{"compound": "CuGe₂SSe₂", "space_group": "Imm2, No. 44", "method": "MACE-MPA-0 (machine-learned potential)", "formation energy from the elements [eV per atom]": -0.16}
{"compound": "MnTaMoIr", "space_group": "F4̄3m, No. 216", "method": "PBEsol", "total magnetic moment per atom [Bohr magnetons per atom]": 0.73}
{"compound": "TlBr2I", "space_group": "P63/mmc", "method": "PBEsol", "conduction-band effective mass [mₑ]": 0.74}
{"compound": "Co₂Pd₂Mn", "space_group": "I4mm, No. 107", "method": "HSE06", "calculated band gap [eV]": 0.00}
{"compound": "ordered Ta₀.₅Nb₀.₅C", "space_group": "P3̄m1, No. 164", "system": "external pressure of 4 GPa", "method": "rSCAN", "remark": "doubtful", "D(E) averaged from about 0.2 eV below to about 0.2 eV above EF [states/eV per atom]": 0.458}
{"compound": "NbSnPtS6", "space_group": "R3", "method": "rVV10", "volume [A^3/atom]": 22.0}
{"compound": "GeTe", "space_group": "Pmma, No. 51", "method": "r2SCAN+rVV10", "volume [A^3/atom]": 34.4, "experiment": "GeTe (Fm-3m): volume = 27.16 Å³/atom (diffraction)"}
{"compound": "SrMg₄O₅", "space_group": "C2/m, No. 12", "method": "PBEsol", "formation energy from the elements [eV per atom]": -2.69}
{"compound": "Zr₈CoNiGa₂", "space_group": "P422, No. 89", "method": "MACE-MPA-0 (machine-learned potential)", "formation energy from the elements [eV per atom]": -0.37}
{"compound": "VRh", "space_group": "Cmmm, No. 65", "system": "uniaxial strain ε = -1.5% along [010]", "method": "revTPSS", "D(E) averaged from about 0.2 eV below to about 0.2 eV above EF [states/eV per atom]": 0.748, "mean magnitude of the group velocity on the Fermi surface [10⁵ m/s]": 2.774}
{"compound": "CdBr₂", "system": "2D sheet, uniaxial ΔL/L0 = +2% along the in-plane direction orthogonal to a shortest lattice vector", "method": "BLYP", "ionization energy [eV]": 7.19}
{"compound": "YSc₂As₃", "space_group": "I4/mmm, No. 139", "method": "PBEsol", "D(E) averaged from about 0.2 eV below to about 0.2 eV above EF [states/eV per atom]": 0.131}
{"compound": "Li₂PtH₆", "space_group": "Fm3̄m, No. 225", "system": "uniaxial strain ε = +2% along [110]", "method": "HSE06", "volume [A^3/atom]": 8.3}
{"compound": "LiMgCoPb", "space_group": "F-43m", "system": "on the lattice of LiMgPtPb", "method": "MACE-MPA-0 (machine-learned potential)", "bulk modulus K [GPa]": 34}
{"compound": "LaPtPb₂Si", "space_group": "I4mm, No. 107", "method": "PET-OMat-S (machine-learned potential)", "formation energy from the elements [eV per atom]": -0.45}
{"compound": "Sc2MnTeO8", "space_group": "Cmmm", "system": "no spin", "method": "r2SCAN+rVV10", "volume [A^3/atom]": 11.1}